Relaxed structures from a DFT study of Ba on Sc's site in Sc2O3 (Ia-3)

They can include metastable forms and reference structures, such as a clean host or a free molecule. Learned potentials proposed many of the starting structures, and made any amorphous part.

A periodic cell (BaO48Sc31, charge -1), relaxed in r2SCAN with forces of up to 0.14 eV/Å left:
80
Lattice="0 0 -9.8336 0 9.8336 0 9.8336 0 0" pbc="T T T"
Sc 7.391 7.054 -9.788
Sc 2.5 7.633 -9.788
Ba 0.271 0.271 -9.561
O 3.418 1.261 -8.898
O 6.258 3.642 -8.9
O 1.398 6.09 -8.905
O 8.304 8.487 -8.686
O 0.935 3.417 -8.574
O 3.63 3.985 -8.455
O 5.862 6.297 -8.525
O 4.069 8.427 -8.542
O 6.089 0.928 -8.437
O 8.534 5.785 -8.433
O 8.526 1.707 -8.348
O 1.487 8.527 -8.127
Sc 4.875 2.446 -7.732
Sc 9.787 7.301 -7.65
Sc 2.099 4.873 -7.389
Sc 7.007 4.891 -7.374
Sc 7.632 0.046 -7.334
Sc 2.867 9.767 -7.322
Sc 9.765 2.512 -6.967
Sc 4.949 7.364 -7.006
O 1.26 0.937 -6.416
O 8.517 4.023 -6.251
O 3.628 5.836 -6.328
O 6.203 8.893 -6.272
O 3.986 1.381 -6.203
O 5.837 3.506 -6.204
O 0.933 6.258 -6.191
O 8.881 8.427 -6.148
O 8.426 1.29 -5.765
O 1.38 3.63 -5.848
O 6.323 6.196 -5.836
O 3.583 8.518 -5.811
Sc 2.445 2.102 -4.959
Sc 4.942 0.001 -4.899
Sc 7.364 2.825 -4.884
Sc 0 4.935 -4.892
Sc 4.915 4.915 -4.92
Sc 2.46 7.008 -4.943
Sc 7.398 7.725 -4.879
Sc 0.001 9.823 -4.937
O 6.296 1.308 -3.97
O 3.506 3.63 -3.997
O 8.453 6.217 -3.954
O 1.4 8.533 -4.048
O 0.928 1.399 -3.744
O 3.643 0.935 -3.575
O 8.893 3.562 -3.631
O 3.997 6.322 -3.636
O 5.88 8.454 -3.617
O 6.197 3.997 -3.51
O 1.308 5.863 -3.538
O 8.572 8.9 -3.481
Sc 4.892 2.459 -2.826
Sc 0.044 7.391 -2.78
Sc 2.824 4.949 -2.47
Sc 2.182 9.789 -2.534
Sc 7.054 0.045 -2.443
Sc 7.727 4.956 -2.435
Sc 0.045 2.501 -2.202
Sc 4.956 7.398 -2.108
O 8.487 1.147 -1.529
O 1.29 4.07 -1.407
O 6.216 5.88 -1.38
O 3.684 8.88 -1.408
O 5.787 1.4 -1.299
O 1.705 1.486 -1.308
O 4.022 3.583 -1.316
O 8.9 6.356 -1.261
O 1.148 8.304 -1.348
O 8.425 3.686 -0.954
O 3.562 6.203 -0.941
O 6.356 8.572 -0.934
Sc 2.509 2.866 -0.069
Sc 4.896 -0.001 -0.012
Sc 7.302 2.184 -0.046
Sc 4.936 4.942 0
Sc 9.822 4.897 0

A periodic cell (BaO48Sc31, charge +1, atomic moments summing to 1.7 μB), relaxed in r2SCAN with forces of up to 0.12 eV/Å left:
80
Lattice="0 0 -9.8336 0 9.8336 0 9.8336 0 0" pbc="T T T"
Sc 7.365 7.036 -9.815
Sc 2.53 7.615 -9.831
Ba 0.221 0.223 -9.613
O 3.417 1.256 -8.917
O 6.257 3.641 -8.901
O 1.398 6.115 -8.899
O 8.322 8.486 -8.695
O 0.92 3.423 -8.583
O 4.026 8.418 -8.551
O 3.624 3.98 -8.461
O 5.854 6.3 -8.54
O 6.105 0.934 -8.439
O 8.55 1.655 -8.386
O 8.524 5.791 -8.448
O 1.448 8.547 -8.183
Sc 4.872 2.455 -7.726
Sc 9.764 7.259 -7.642
Sc 2.109 4.872 -7.381
Sc 6.997 4.894 -7.371
Sc 7.611 0.021 -7.307
Sc 2.874 9.789 -7.318
Sc 9.783 2.518 -6.967
Sc 4.932 7.347 -7.013
O 1.254 0.92 -6.419
O 8.518 4.012 -6.272
O 3.622 5.833 -6.331
O 6.186 8.878 -6.282
O 3.978 1.378 -6.211
O 5.831 3.506 -6.213
O 0.933 6.259 -6.197
O 8.869 8.416 -6.163
O 1.376 3.624 -5.858
O 8.42 1.286 -5.804
O 6.312 6.192 -5.848
O 3.563 8.519 -5.826
Sc 2.454 2.11 -4.964
Sc 7.345 2.822 -4.904
Sc 4.911 4.911 -4.925
Sc 9.826 4.93 -4.901
Sc 2.464 6.997 -4.943
Sc 7.376 7.709 -4.885
Sc 4.934 9.828 -4.908
Sc 9.825 9.814 -4.941
O 6.299 1.296 -3.981
O 3.505 3.623 -4.005
O 8.445 6.213 -3.965
O 1.389 8.525 -4.047
O 0.933 1.399 -3.727
O 8.876 3.554 -3.65
O 3.639 0.935 -3.578
O 3.989 6.313 -3.644
O 5.871 8.449 -3.624
O 6.192 3.989 -3.523
O 1.296 5.855 -3.538
O 8.566 8.901 -3.493
Sc 4.895 2.463 -2.839
Sc 0.02 7.365 -2.801
Sc 2.192 9.765 -2.576
Sc 7.035 0.022 -2.473
Sc 2.822 4.933 -2.492
Sc 7.71 4.953 -2.459
Sc 0.017 2.533 -2.225
Sc 4.954 7.378 -2.128
O 8.486 1.14 -1.512
O 1.285 4.033 -1.417
O 6.213 5.872 -1.388
O 1.136 8.321 -1.355
O 3.676 8.87 -1.423
O 1.657 1.449 -1.29
O 5.794 1.39 -1.31
O 4.011 3.564 -1.318
O 8.899 6.345 -1.268
O 8.414 3.673 -0.966
O 3.554 6.186 -0.961
O 6.348 8.569 -0.938
Sc 7.262 2.194 -0.06
Sc 2.516 2.873 -0.051
Sc 4.929 4.935 -0.01
Sc 9.814 4.895 -0.012
Sc 4.894 9.824 -0.022

A periodic cell (BaO48Sc31, charge +3, atomic moments summing to 1.7 μB), relaxed in r2SCAN with forces of up to 0.26 eV/Å left:
80
Lattice="0 0 -9.8336 0 9.8336 0 9.8336 0 0" pbc="T T T"
Ba 0.065 0.061 -9.784
Sc 7.34 6.992 -9.808
Sc 2.555 7.613 -9.823
O 3.45 1.252 -8.916
O 6.255 3.654 -8.891
O 1.417 6.133 -8.883
O 0.909 3.419 -8.589
O 8.256 8.443 -8.616
O 3.614 3.972 -8.457
O 5.842 6.29 -8.535
O 4.025 8.424 -8.546
O 6.152 0.964 -8.418
O 8.545 1.635 -8.418
O 8.537 5.794 -8.437
O 1.416 8.58 -8.209
Sc 4.866 2.481 -7.71
Sc 9.783 7.241 -7.607
Sc 2.123 4.867 -7.365
Sc 7 4.902 -7.355
Sc 2.857 9.797 -7.328
Sc 7.59 0.022 -7.247
Sc 9.798 2.518 -6.972
Sc 4.926 7.34 -7.009
O 1.246 0.915 -6.405
O 8.524 4.004 -6.282
O 3.627 5.829 -6.326
O 6.177 8.871 -6.267
O 3.972 1.382 -6.219
O 5.833 3.514 -6.207
O 0.949 6.259 -6.19
O 8.867 8.408 -6.147
O 1.382 3.616 -5.863
O 8.425 1.291 -5.813
O 6.317 6.197 -5.839
O 3.553 8.524 -5.841
Sc 2.476 2.121 -4.965
Sc 7.343 2.827 -4.906
Sc 4.912 4.916 -4.92
Sc 9.832 4.924 -4.914
Sc 2.478 7.003 -4.938
Sc 7.355 7.698 -4.872
Sc 0.001 9.821 -4.926
Sc 4.913 9.831 -4.913
O 1.395 8.531 -4.051
O 6.285 1.301 -4.001
O 3.508 3.63 -4.003
O 8.449 6.22 -3.964
O 0.956 1.406 -3.706
O 8.878 3.568 -3.657
O 3.642 0.943 -3.574
O 3.997 6.321 -3.639
O 5.867 8.45 -3.62
O 6.195 3.992 -3.518
O 1.302 5.841 -3.547
O 8.578 8.915 -3.455
Sc 4.891 2.475 -2.838
Sc 0.041 7.343 -2.821
Sc 2.229 9.748 -2.578
Sc 6.995 0.033 -2.507
Sc 2.828 4.936 -2.49
Sc 7.699 4.962 -2.482
Sc 0.052 2.58 -2.253
Sc 4.96 7.367 -2.13
O 8.441 1.236 -1.6
O 1.296 4.031 -1.407
O 6.213 5.866 -1.388
O 1.187 8.27 -1.384
O 3.709 8.879 -1.414
O 1.628 1.413 -1.27
O 5.794 1.394 -1.305
O 4.002 3.554 -1.312
O 8.908 6.358 -1.258
O 8.414 3.683 -0.973
O 3.562 6.189 -0.961
O 6.4 8.579 -0.924
Sc 7.226 2.247 -0.077
Sc 2.514 2.849 -0.043
Sc 0.001 4.91 -0.002
Sc 4.911 4.928 -0.006
Sc 4.91 9.823 -0.015

A periodic cell (BaO48Sc31, atomic moments summing to 0.9 μB), relaxed in r2SCAN:
80
Lattice="0 0 -9.8336 0 9.8336 0 9.8336 0 0" pbc="T T T"
Sc 7.381 7.053 -9.808
Sc 2.507 7.622 -9.828
Ba 0.277 0.278 -9.565
O 3.404 1.254 -8.922
O 6.253 3.638 -8.907
O 1.399 6.091 -8.913
O 8.329 8.492 -8.713
O 0.916 3.411 -8.582
O 4.048 8.422 -8.553
O 3.62 3.983 -8.464
O 5.859 6.299 -8.538
O 6.089 0.923 -8.436
O 8.523 1.676 -8.365
O 8.527 5.788 -8.444
O 1.47 8.523 -8.158
Sc 4.868 2.451 -7.737
Sc 9.769 7.285 -7.655
Sc 2.099 4.87 -7.385
Sc 6.997 4.89 -7.38
Sc 7.622 0.012 -7.329
Sc 2.875 9.763 -7.326
Sc 9.764 2.51 -6.961
Sc 4.937 7.351 -7.016
O 1.254 0.915 -6.426
O 8.512 4.016 -6.267
O 3.62 5.831 -6.334
O 6.192 8.88 -6.284
O 3.981 1.372 -6.217
O 5.828 3.502 -6.217
O 0.927 6.254 -6.2
O 8.873 8.414 -6.159
O 1.371 3.621 -5.854
O 8.421 1.285 -5.789
O 6.312 6.19 -5.847
O 3.571 8.511 -5.821
Sc 2.451 2.1 -4.969
Sc 7.348 2.822 -4.9
Sc 4.908 4.91 -4.926
Sc 9.825 4.934 -4.9
Sc 2.456 6.998 -4.948
Sc 7.382 7.714 -4.885
Sc 4.937 9.826 -4.904
Sc 9.822 9.804 -4.946
O 1.393 8.528 -4.051
O 6.297 1.301 -3.977
O 3.5 3.62 -4.009
O 8.445 6.213 -3.964
O 0.923 1.402 -3.745
O 3.636 0.929 -3.584
O 8.88 3.552 -3.645
O 3.988 6.312 -3.647
O 5.872 8.448 -3.624
O 6.188 3.988 -3.524
O 1.297 5.857 -3.538
O 8.565 8.898 -3.495
Sc 4.886 2.457 -2.838
Sc 0.029 7.382 -2.785
Sc 2.184 9.766 -2.554
Sc 7.051 0.032 -2.454
Sc 2.822 4.936 -2.487
Sc 7.711 4.95 -2.455
Sc 0.006 2.51 -2.215
Sc 4.95 7.383 -2.124
O 8.49 1.127 -1.509
O 1.284 4.044 -1.415
O 6.213 5.873 -1.39
O 3.677 8.875 -1.423
O 5.784 1.395 -1.309
O 1.681 1.471 -1.317
O 4.015 3.571 -1.324
O 8.895 6.34 -1.272
O 1.124 8.328 -1.347
O 8.413 3.677 -0.963
O 3.552 6.192 -0.957
O 6.341 8.566 -0.94
Sc 7.282 2.181 -0.066
Sc 2.512 2.877 -0.07
Sc 4.933 4.938 -0.011
Sc 9.803 4.891 -0.013
Sc 4.89 9.824 -0.032

A periodic cell (BaO48Sc31, charge +2, atomic moments summing to 0.9 μB), relaxed in r2SCAN with forces of up to 0.16 eV/Å left:
80
Lattice="0 0 -9.8336 0 9.8336 0 9.8336 0 0" pbc="T T T"
Ba 0.064 0.065 -9.78
Sc 7.34 7.002 -9.814
Sc 2.564 7.612 -9.82
O 3.443 1.256 -8.916
O 6.259 3.648 -8.893
O 1.408 6.139 -8.884
O 0.915 3.44 -8.583
O 8.276 8.447 -8.642
O 3.617 3.975 -8.454
O 5.841 6.292 -8.536
O 4.03 8.429 -8.545
O 6.141 0.953 -8.426
O 8.58 1.621 -8.415
O 8.531 5.796 -8.438
O 1.416 8.58 -8.224
Sc 4.872 2.467 -7.717
Sc 9.772 7.253 -7.609
Sc 2.118 4.875 -7.367
Sc 6.999 4.901 -7.36
Sc 7.607 0.025 -7.268
Sc 2.856 9.799 -7.329
Sc 9.8 2.51 -6.977
Sc 4.928 7.348 -7.009
O 1.253 0.92 -6.399
O 8.524 4.002 -6.283
O 3.627 5.835 -6.325
O 6.183 8.88 -6.274
O 3.973 1.382 -6.217
O 5.833 3.514 -6.21
O 0.943 6.262 -6.188
O 8.873 8.421 -6.145
O 1.383 3.62 -5.862
O 8.425 1.293 -5.807
O 6.315 6.199 -5.845
O 3.552 8.525 -5.837
Sc 2.467 2.117 -4.963
Sc 7.344 2.829 -4.906
Sc 4.915 4.916 -4.92
Sc 9.829 4.923 -4.913
Sc 2.475 7 -4.939
Sc 7.368 7.706 -4.878
Sc 4.919 9.83 -4.917
Sc 9.831 9.823 -4.923
O 6.289 1.3 -3.996
O 3.511 3.627 -4.003
O 8.447 6.212 -3.973
O 1.398 8.532 -4.046
O 0.952 1.407 -3.698
O 8.878 3.562 -3.654
O 3.645 0.943 -3.573
O 3.992 6.317 -3.638
O 5.864 8.45 -3.627
O 6.197 3.992 -3.52
O 1.301 5.84 -3.546
O 8.572 8.909 -3.465
Sc 4.898 2.476 -2.836
Sc 0.025 7.342 -2.833
Sc 2.221 9.764 -2.58
Sc 7.002 0.024 -2.497
Sc 2.827 4.93 -2.491
Sc 7.705 4.962 -2.471
Sc 0.029 2.566 -2.233
Sc 4.961 7.371 -2.131
O 8.444 1.204 -1.566
O 1.292 4.028 -1.409
O 6.21 5.864 -1.388
O 1.193 8.267 -1.396
O 3.693 8.877 -1.416
O 1.609 1.416 -1.252
O 5.795 1.398 -1.303
O 3.999 3.552 -1.31
O 8.905 6.366 -1.263
O 8.417 3.69 -0.964
O 3.562 6.184 -0.96
O 6.376 8.572 -0.932
Sc 7.251 2.227 -0.062
Sc 2.509 2.854 -0.035
Sc 4.919 4.925 -0.006
Sc 9.823 4.913 -0.007
Sc 4.912 9.826 -0.013

A periodic cell (BaO48Sc31, charge -1), relaxed in r2SCAN:
80
Lattice="0 0 -9.8336 0 9.8336 0 9.8336 0 0" pbc="T T T"
Sc 7.369 2.087 -9.83
O 3.719 1.412 -9.105
O 6.323 3.611 -8.899
O 1.401 6.118 -8.925
O 8.325 8.514 -8.892
O 4.058 8.233 -8.7
O 1.068 8.651 -8.68
O 8.914 1.366 -8.557
O 0.949 3.487 -8.536
O 8.541 5.799 -8.474
O 5.889 6.264 -8.544
O 6.221 0.919 -8.439
O 3.64 4 -8.442
Sc 4.94 2.464 -7.735
Sc 9.762 7.309 -7.747
Sc 2.119 4.919 -7.377
Sc 7.011 4.918 -7.378
Ba 2.63 9.825 -7.373
Sc 7.725 9.832 -7.378
Sc 9.761 2.526 -7.011
Sc 4.944 7.368 -7.021
O 8.54 4.037 -6.284
O 3.641 5.834 -6.312
O 6.222 8.912 -6.317
O 5.889 3.57 -6.213
O 0.95 6.35 -6.22
O 8.916 8.467 -6.201
O 1.068 1.184 -6.081
O 4.056 1.598 -6.058
O 8.323 1.321 -5.866
O 6.322 6.224 -5.856
O 1.402 3.718 -5.831
O 3.727 8.414 -5.644
Sc 4.944 0.044 -4.901
Sc 9.752 0.075 -4.855
Sc 7.362 2.845 -4.903
Sc 0.013 4.948 -4.915
Sc 4.923 4.924 -4.922
Sc 2.49 7.015 -4.9
Sc 7.371 7.749 -4.926
Sc 2.445 2.187 -4.85
O 1.371 8.579 -4.058
O 3.533 3.664 -3.954
O 8.429 6.215 -3.991
O 6.333 1.317 -3.945
O 8.913 3.535 -3.619
O 3.999 6.29 -3.618
O 5.872 8.452 -3.627
O 3.629 0.966 -3.485
O 0.936 1.402 -3.527
O 6.209 3.994 -3.518
O 1.295 5.869 -3.513
O 8.522 8.898 -3.506
Sc 9.832 7.383 -2.854
Sc 4.927 2.463 -2.797
Sc 2.103 0.001 -2.462
Sc 7.006 0.001 -2.46
Sc 2.82 4.916 -2.461
Sc 7.743 4.916 -2.462
Sc 9.831 2.452 -2.07
Sc 4.928 7.37 -2.125
O 8.521 0.94 -1.417
O 1.295 3.963 -1.409
O 6.209 5.836 -1.405
O 0.936 8.434 -1.4
O 3.629 8.869 -1.438
O 5.869 1.383 -1.294
O 3.997 3.54 -1.303
O 8.911 6.299 -1.305
O 3.533 6.169 -0.969
O 6.332 8.518 -0.978
O 1.371 1.257 -0.869
O 8.428 3.619 -0.933
Sc 2.445 7.649 -0.078
Sc 9.755 9.762 -0.07
Sc 2.489 2.817 -0.018
Sc 0.013 4.887 -0.009
Sc 4.923 4.909 0
Sc 7.362 6.989 -0.021
Sc 4.942 9.79 -0.017

A periodic cell (BaO48Sc31, charge +1), relaxed in r2SCAN with forces of up to 0.34 eV/Å left:
80
Lattice="0 0 -9.8336 0 9.8336 0 9.8336 0 0" pbc="T T T"
Sc 4.92 9.829 -9.793
O 3.696 1.457 -9.079
O 6.33 3.65 -8.926
O 1.405 6.141 -8.916
O 8.322 8.532 -8.898
O 1.043 8.685 -8.663
O 8.942 1.366 -8.599
O 0.948 3.523 -8.62
O 5.848 6.335 -8.583
O 3.919 8.432 -8.582
O 3.644 4.023 -8.48
O 8.533 5.822 -8.502
O 6.244 0.975 -8.433
Sc 4.955 2.502 -7.744
Sc 9.755 7.305 -7.72
Sc 2.123 4.89 -7.427
Sc 6.973 4.98 -7.423
Sc 7.748 9.832 -7.408
Ba 2.367 0.273 -7.323
Sc 9.633 2.701 -7.179
Sc 4.913 7.46 -7.058
O 8.515 4.093 -6.332
O 3.62 5.841 -6.343
O 6.238 8.966 -6.326
O 5.902 3.593 -6.231
O 0.939 6.226 -6.236
O 8.844 8.471 -6.177
O 4.05 1.622 -6.051
O 1.339 3.391 -5.962
O 8.587 1.376 -5.924
O 6.291 6.256 -5.897
O 3.771 8.453 -5.705
O 1.454 9.079 -5.265
Sc 4.94 4.973 -4.953
Sc 2.517 7.023 -5.014
Sc 4.963 0.052 -4.936
Sc 7.365 2.862 -4.928
Sc 0.018 4.91 -4.905
Sc 7.328 7.715 -4.938
Sc 2.578 2.235 -4.755
Sc 9.547 0.079 -4.714
O 6.416 1.315 -3.987
O 3.545 3.713 -3.962
O 8.444 6.176 -4.02
O 1.481 8.592 -3.87
O 8.903 3.518 -3.652
O 3.988 6.329 -3.656
O 0.961 1.411 -3.649
O 6.224 4.008 -3.564
O 1.299 5.888 -3.571
O 5.861 8.476 -3.636
O 3.69 1.014 -3.445
O 8.502 8.815 -3.444
Sc 4.992 2.501 -2.781
Sc 9.797 7.299 -2.802
Sc 7.719 4.916 -2.476
Sc 2.823 4.987 -2.469
Sc 2.181 0.114 -2.354
Sc 6.971 9.832 -2.434
Sc 9.832 2.48 -2.113
Sc 4.907 7.41 -2.139
O 8.527 0.955 -1.469
O 1.296 3.997 -1.465
O 6.201 5.869 -1.443
O 0.969 8.452 -1.435
O 3.638 8.916 -1.383
O 5.875 1.408 -1.294
O 4.009 3.586 -1.339
O 8.893 6.314 -1.314
O 8.444 3.635 -0.968
O 3.528 6.225 -0.969
O 6.295 8.546 -0.954
O 1.363 1.298 -0.889
Sc 2.51 2.865 -0.072
Sc 0.021 4.931 -0.055
Sc 9.727 9.748 -0.121
Sc 7.372 2.118 -0.029
Sc 4.925 4.95 -0.029
Sc 7.337 7.02 -0.033
Sc 2.438 7.701 -0.033

A periodic cell (BaO48Sc31, charge +1, atomic moments summing to 1.8 μB), relaxed in r2SCAN with forces of up to 0.19 eV/Å left:
80
Lattice="0 0 -9.8336 0 9.8336 0 9.8336 0 0" pbc="T T T"
O 3.719 1.421 -9.115
O 6.33 3.64 -8.911
O 1.379 6.16 -8.913
O 8.386 8.527 -8.899
O 8.921 1.376 -8.557
O 4.023 8.275 -8.637
O 1.106 8.711 -8.623
O 6.231 0.926 -8.452
O 0.952 3.501 -8.544
O 3.636 4.009 -8.462
O 8.519 5.811 -8.459
O 5.852 6.32 -8.546
Sc 4.964 2.496 -7.804
Sc 9.746 7.278 -7.707
Ba 2.656 0.013 -7.388
Sc 7.732 -0.001 -7.377
Sc 2.12 4.915 -7.379
Sc 7.006 4.918 -7.377
Sc 9.744 2.556 -7.046
Sc 4.955 7.34 -6.955
O 8.518 4.026 -6.297
O 3.634 5.822 -6.296
O 6.228 8.905 -6.307
O 5.852 3.517 -6.211
O 0.95 6.326 -6.212
O 8.917 8.455 -6.196
O 1.107 1.111 -6.125
O 4.028 1.573 -6.118
O 8.39 1.306 -5.856
O 1.375 3.667 -5.846
O 6.325 6.196 -5.845
O 3.706 8.424 -5.654
Sc 7.368 2.822 -4.897
Sc 0.003 4.935 -4.907
Sc 4.92 4.912 -4.907
Sc 2.481 7.005 -4.887
Sc 7.381 7.722 -4.916
Sc 4.964 9.818 -4.869
Sc 9.737 0.008 -4.822
Sc 2.42 2.199 -4.805
O 6.329 1.297 -3.958
O 3.531 3.649 -3.96
O 8.435 6.206 -3.981
O 1.375 8.566 -4.018
O 0.928 1.402 -3.574
O 8.904 3.529 -3.63
O 3.996 6.282 -3.614
O 5.883 8.441 -3.623
O 3.631 0.967 -3.511
O 6.21 3.979 -3.522
O 1.29 5.858 -3.516
O 8.525 8.874 -3.494
Sc 4.935 2.468 -2.793
Sc 9.829 7.355 -2.828
Sc 2.117 0.001 -2.461
Sc 7.02 0 -2.461
Sc 2.813 4.918 -2.461
Sc 7.73 4.917 -2.46
Sc 9.829 2.477 -2.092
Sc 4.934 7.366 -2.131
O 8.527 0.957 -1.426
O 1.289 3.976 -1.409
O 6.209 5.854 -1.403
O 3.63 8.868 -1.414
O 5.885 1.396 -1.301
O 3.998 3.555 -1.311
O 8.907 6.301 -1.293
O 0.929 8.431 -1.346
O 3.531 6.188 -0.962
O 6.329 8.534 -0.964
O 1.375 1.263 -0.899
O 8.436 3.625 -0.942
Sc 4.969 0.014 -0.059
Sc 2.418 7.636 -0.113
Sc 9.737 9.819 -0.094
Sc 7.386 2.11 -0.005
Sc 2.482 2.833 -0.043
Sc 0.002 4.896 -0.013
Sc 4.922 4.926 -0.014
Sc 7.37 7.008 -0.023

A periodic cell (BaO48Sc31, charge +3), relaxed in r2SCAN with forces of up to 0.43 eV/Å left:
80
Lattice="0 0 -9.8336 0 9.8336 0 9.8336 0 0" pbc="T T T"
Sc 4.946 9.815 -9.78
O 3.752 1.489 -9.157
O 6.337 3.648 -8.921
O 1.403 6.118 -8.907
O 8.314 8.506 -8.867
O 1.046 8.656 -8.664
O 8.961 1.319 -8.578
O 0.957 3.492 -8.614
O 5.831 6.354 -8.577
O 3.645 4.023 -8.469
O 8.526 5.798 -8.502
O 3.876 8.49 -8.523
O 6.261 0.968 -8.416
Sc 4.969 2.497 -7.75
Sc 9.764 7.274 -7.73
Ba 2.174 0.574 -7.585
Sc 2.117 4.871 -7.436
Sc 6.975 4.965 -7.418
Sc 7.737 9.822 -7.403
Sc 9.595 2.71 -7.177
Sc 4.908 7.408 -7.156
O 3.628 5.922 -6.351
O 8.491 4.093 -6.31
O 6.13 8.921 -6.324
O 5.886 3.575 -6.224
O 0.929 6.199 -6.211
O 8.936 8.489 -6.153
O 3.988 1.569 -6.096
O 1.314 3.373 -5.959
O 8.588 1.355 -5.898
O 6.289 6.255 -5.913
O 3.332 8.665 -5.588
O 2.089 9.314 -5.204
Sc 4.97 4.959 -4.951
Sc 5.001 0.16 -4.921
Sc 7.367 2.858 -4.923
Sc 9.805 4.885 -4.893
Sc 2.457 6.806 -4.939
Sc 7.311 7.708 -4.939
Sc 2.574 2.236 -4.75
Sc 9.588 0.052 -4.742
O 6.397 1.318 -4.003
O 3.541 3.728 -3.977
O 8.413 6.173 -4.003
O 1.606 8.617 -3.979
O 0.967 1.356 -3.662
O 3.983 6.321 -3.66
O 5.833 8.486 -3.666
O 8.897 3.499 -3.642
O 6.225 4.004 -3.566
O 1.272 5.885 -3.539
O 8.527 8.845 -3.478
O 3.711 1.026 -3.438
Sc 4.995 2.512 -2.76
Sc 9.75 7.276 -2.775
Sc 7.705 4.894 -2.458
Sc 2.832 4.973 -2.442
Sc 6.972 9.832 -2.437
Sc 2.213 0.118 -2.313
Sc 9.829 2.456 -2.114
Sc 4.915 7.407 -2.133
O 8.528 0.938 -1.466
O 1.298 3.981 -1.474
O 0.977 8.45 -1.489
O 6.202 5.862 -1.43
O 3.651 8.903 -1.358
O 5.895 1.402 -1.297
O 4.015 3.603 -1.343
O 8.891 6.303 -1.303
O 8.454 3.613 -0.964
O 3.538 6.223 -0.959
O 6.317 8.537 -0.97
O 1.367 1.278 -0.852
Sc 2.516 2.892 -0.105
Sc 9.693 9.703 -0.144
Sc 7.381 2.106 -0.025
Sc 0.016 4.902 -0.047
Sc 4.931 4.937 -0.033
Sc 7.345 7.009 -0.035
Sc 2.45 7.692 -0.011

A periodic cell (BaO48Sc31, atomic moments summing to 0.9 μB), relaxed in r2SCAN with forces of up to 0.14 eV/Å left:
80
Lattice="0 0 -9.8336 0 9.8336 0 9.8336 0 0" pbc="T T T"
O 3.722 1.422 -9.119
O 6.326 3.625 -8.905
O 1.388 6.136 -8.924
O 8.361 8.521 -8.897
O 4.027 8.254 -8.671
O 1.107 8.687 -8.654
O 8.915 1.373 -8.555
O 0.949 3.493 -8.537
O 3.636 4.009 -8.45
O 8.533 5.812 -8.463
O 5.873 6.289 -8.545
O 6.225 0.923 -8.446
Sc 4.949 2.483 -7.775
Sc 9.765 7.304 -7.731
Ba 2.664 0 -7.381
Sc 2.115 4.918 -7.377
Sc 7.01 4.917 -7.378
Sc 7.727 9.832 -7.379
Sc 9.763 2.53 -7.02
Sc 4.946 7.352 -6.993
O 8.53 4.027 -6.292
O 3.635 5.829 -6.306
O 6.224 8.908 -6.312
O 5.868 3.543 -6.213
O 0.947 6.343 -6.217
O 8.915 8.46 -6.201
O 1.097 1.149 -6.099
O 4.025 1.581 -6.095
O 8.35 1.311 -5.862
O 6.322 6.209 -5.851
O 1.389 3.702 -5.832
O 3.72 8.412 -5.641
Sc 4.954 0.007 -4.882
Sc 9.752 0.046 -4.85
Sc 7.365 2.833 -4.902
Sc 0.005 4.943 -4.914
Sc 4.918 4.918 -4.915
Sc 2.484 7.007 -4.893
Sc 7.376 7.737 -4.923
Sc 2.419 2.193 -4.822
O 6.328 1.307 -3.953
O 3.532 3.654 -3.96
O 8.429 6.212 -3.985
O 1.375 8.573 -4.032
O 8.911 3.531 -3.624
O 3.997 6.286 -3.615
O 5.877 8.446 -3.624
O 3.628 0.965 -3.498
O 0.93 1.403 -3.544
O 6.208 3.987 -3.521
O 1.292 5.862 -3.512
O 8.525 8.891 -3.505
Sc 4.929 2.467 -2.797
Sc 9.827 7.368 -2.843
Sc 2.11 0.001 -2.46
Sc 7.013 0.001 -2.46
Sc 2.819 4.915 -2.461
Sc 7.735 4.915 -2.462
Sc 9.828 2.466 -2.076
Sc 4.932 7.366 -2.127
O 8.525 0.944 -1.416
O 1.292 3.97 -1.409
O 6.211 5.843 -1.403
O 0.932 8.432 -1.372
O 3.631 8.869 -1.431
O 5.876 1.388 -1.299
O 3.998 3.546 -1.308
O 8.909 6.299 -1.298
O 3.534 6.178 -0.966
O 6.331 8.526 -0.97
O 1.375 1.263 -0.885
O 8.429 3.621 -0.936
Sc 2.433 7.642 -0.1
Sc 9.754 9.795 -0.073
Sc 7.375 2.096 0
Sc 2.485 2.829 -0.027
Sc 0.007 4.889 -0.008
Sc 4.92 4.917 -0.008
Sc 7.365 7 -0.02
Sc 4.953 9.819 -0.039
